Calculated properties

TiRh3 [Pm-3m, No. 221], +1.5% uniaxial strain along [001] | rSCAN | calculated bandgap energy 0.00 eV; vs measured: unstrained TiRh3 (Pm-3m): band gap 0 eV (a metal, no gap)
AlSiTe [R-3m, No. 166], +4.5% shear strain between [1-100] and [0001] | DFT-HSE06 | calculated bandgap energy 1.34 eV
RbY2InS4 [P-6m2, No. 187] | DFT (LDA) | calculated bandgap energy 1.27 eV
LaScGa2 [P4/mmm, No. 123], -0.5% uniaxial strain along [001] | mBEEF | calculated bandgap energy 0.00 eV
ScWN3 [Pmc21, No. 26] | mTASK | calculated bandgap energy 1.98 eV
tetragonal strontium molybdate, +3% biaxial strain in the (100) plane | DFT-r2SCAN | calculated bandgap energy 4.14 eV
AlBAs2 [P-4m2] | r2SCAN+D3(BJ)-ATM | calculated bandgap energy 0.82 eV
CsAlS2 [C2/c] | PBE0 | calculated bandgap energy 5.23 eV
Ag2CO3 [P21/m], +2.25% shear strain between [001] and [010] | DFT-HSE06 | calculated bandgap energy 2.06 eV; vs measured: unstrained Ag2CO3 (monoclinic, P21/m): band gap 2.36 eV (powder, UV-vis diffuse reflectance)
Al4SiC4 [P63mc], +2.25% uniaxial strain along [11-20], other dimensions held | TASK | calculated bandgap energy 1.58 eV; vs measured: unstrained Al4SiC4 (hexagonal wurtzite-type Al4SiC4, P63mc): band gap 2.5 eV (phase modulated spectroscopic ellipsometry)
ZrTaSi [I4/mmm, No. 139] | HSEsol | calculated bandgap energy 0.00 eV
Ba2Ag2AsBi [P-6m2] | DFT-HSE06 | calculated bandgap energy 0.00 eV
dichromium triselenide [R-3c, No. 167] | DFT-r2SCAN | calculated bandgap energy 0.17 eV
LaGaOS2 [Pbcm, No. 57] | HSE12s+SOC | calculated bandgap energy 3.10 eV; vs measured: band gap 3.0 eV (diffuse reflectance)
Cd4MgS4Se [R3m, No. 160] | r2SCAN0+SOC | calculated bandgap energy 2.68 eV
CaTlSbBr2Cl4 [C2, No. 5], +3% uniaxial strain along [001] | DD-r2SCANH | calculated bandgap energy 4.73 eV
NaCaAlH6 [F-43m, No. 216], on the lattice of NaSrAlH6 | DFT-HSE06 | calculated bandgap energy 3.19 eV
MoCu3 [P4/mmm, No. 123] | DFT-r2SCAN | calculated bandgap energy 0.00 eV
In2AlBAs4 [Amm2, No. 38], on the lattice of In2AlBP4 | HISS | calculated bandgap energy 0.78 eV
B6Sb5P [P31m, No. 157] | DFT-HSE06 | calculated bandgap energy 1.35 eV
K2CaBr4 [C2/m] | MN15-L | calculated bandgap energy 4.56 eV
rubidium hydrogen sulfide [Cmcm, No. 63], at 3 GPa, started as Ama2 | DFT-PBEsol | calculated bandgap energy 3.15 eV
PbSnO3 [R-3] | DFT-HSE06 (remark: doubtful: it relaxed to a cell whose proportions differ from the given one's by over 8%) | calculated bandgap energy 4.49 eV; vs measured: PbSnO3 (Fd-3m): band gap 2.8 eV (powder, UV-vis diffuse reflectance)
RbLiCdS2 [I-4m2, No. 119] | DFT (LDA) | calculated bandgap energy 1.91 eV